Simulation summary

formula & symmetry & case & method & remark & result & expt. \\
\hline
bismuth monotelluride (BiTe) & Fm-3m & (001) in-plane biaxial strain of +1.5%, no out-of-plane cell relaxation & r²SCAN & - & average nearest-neighbor distance ⟨d_NN⟩ 3.234 Å; smallest first-neighbour distance of tellurium 3.234 Å; maximum first-shell bond length around tellurium 3.283 Å & - \\
Fe3PtPd2Ni2 & Amm2 & +1% biaxial strain in the (010) plane & PET-OMat-S (machine-learned potential) & - & E(ε) − E(0) 1.610 meV atom⁻¹; average in-plane stress (tensile positive) 1.916 GPa & - \\
Hf₂O₈SiZr & Pm & using the Hf₂ZrTiO₈ cell parameters & GGA-PBEsol & - & average nearest-neighbor distance ⟨d_NN⟩ 1.895 Å; mean bond length between the Si site and its 5 nearest neighbours 1.815 Å & - \\
Ge2Bi2Te5 & Cm & - & HSE & - & computed direct gap E_g,dir 0.595 eV & - \\
CoGa₂La & Cmcm & - & GGA-PBEsol & - & computed VBM–CBM gap 0.00 eV & - \\
AuGdMg₂ & I4/mmm & - & HSE & - & speed of sound (longitudinal, polycrystalline) 3.537 km/s; polycrystalline shear wave velocity 1.885 km/s; Debye temperature from elastic constants 227.2 K & - \\
Ca2RuCu3O6 & C2/m & - & GGA-PBEsol & - & enthalpy of formation -1.52 eV per atom & - \\
tetragonal strontium zirconium oxide & - & - & PBE0 & - & computed VBM–CBM gap 6.03 eV & - \\
CuIn5 & Cmmm & on the lattice of AgIn5 & r²SCAN & - & computed VBM–CBM gap 0.00 eV & - \\
Te2Se & P-3m1 & - & rev-vdW-DF2 & - & volume 28.8 Å^3/atom & - \\
HgPbTe₂ & P6₃mc & - & LDA & - & volume 38.5 Å^3/atom & - \\
carbon diselenide (CSe₂) & P4₂/mnm & P = 1 GPa & HSE06+D3 & - & volume 29.2 Å^3/atom & - \\
AsBInSb & P4/mmm & - & optB88-vdW & - & enthalpy of formation 0.75 eV per atom & - \\
51R-carborundum & - & +1.2% [0001] uniaxial strain & r²SCAN & - & E(ε) − E(0) 2.559 meV atom⁻¹; σ_uniaxial (tensile > 0) 6.677 GPa & - \\
AuCuNi₂Sn₄ & P-3m1 & - & PET-OMat-S (machine-learned potential) & - & compression modulus 94 GPa & - \\
Y4AsP2Se & P2/m & - & GGA-PBEsol & - & N(E) within ~0.2 eV of E_F 0.209 states/eV per atom; shear modulus (VRH average) 59.98 GPa; VRH-averaged elastic modulus E 147.0 GPa; isotropic Poisson ratio (VRH) 0.225; speed of sound (longitudinal, polycrystalline) 5.686 km/s; polycrystalline shear wave velocity 3.387 km/s & - \\
L12 Pt₃V & - & (001) in-plane biaxial strain of +3%, no out-of-plane cell relaxation & r²SCAN-L & - & net spin moment 0.33 μ_B/atom & unstrained Pt3V (Pm-3m): saturation moment per atom = 0.025 μB (4.2 K, high-field magnetization to 150 kOe) \\
CdPbSe₄Sn₂ & I4/mmm & using the PbCdSn₂S₄ cell parameters & r²SCAN & - & N(E) within ~0.2 eV of E_F 0.062 states/eV per atom & - \\
ordered Cd₀.₆₂₅Hg₀.₃₇₅S & P3m1 & - & r²SCAN & - & unit cell dimension a 4.181 Å; cell length c 27.20 Å; volumetric mass density 5.727 g cm⁻³; average nearest-neighbor distance ⟨d_NN⟩ 2.554 Å; smallest first-neighbour distance of mercury 2.564 Å; maximum first-shell bond length around mercury 2.576 Å & - \\
Sn3SiC & Ima2 & - & LDA & doubtful & N(E) within ~0.2 eV of E_F 0.299 states/eV per atom & - \\
ordered Zn₀.₅Cd₀.₅Te & P-4m2 & +1.5% [110] uniaxial strain & HSE & - & computed VBM–CBM gap 1.72 eV & - \\
NbSSe & P-3m1 & P-3m1 ordered phase, 12% dissimilar pairs & LDA (VWN) & - & computed VBM–CBM gap 0.00 eV & - \\
CuInSb & I4mm & - & r²SCAN & doubtful & ⟨v_F⟩ 9.426 10⁵ m/s & - \\
Mg3La4Ge & P4/mmm & +1.5% biaxial strain in the (110) plane & PET-OMAD-S (machine-learned potential) & - & volume 29.2 Å^3/atom & - \\